rhombohedral Co10 Mo1 Nb1 (#148); SevenNet-l3i5 (machine-learned potential); elastic constant C44 56.70 GPa; Poisson's ratio (Hill average) 0.361; longitudinal speed of sound in a polycrystal 5.531 km/s; transverse speed of sound in a polycrystal 2.580 km/s; elastic Debye temperature 381.4 K
rhombohedral La1 Rb1 Se2 (#166); HSE; volume 34.2 Å³ per atom [experiment: volume = 33.60 Å³/atom (153 K, diffraction)]